compound, symmetry, theory, mean atomic volume [Å3/atom], experiment
CuGeSbTe, R3m, DFT (LDA), 26.3, -
SO2, P212121, r²SCAN+D3(BJ)-ATM, 17.4, "SO2 (Aea2): volume = 18.45 Å³/atom (143 K, diffraction)"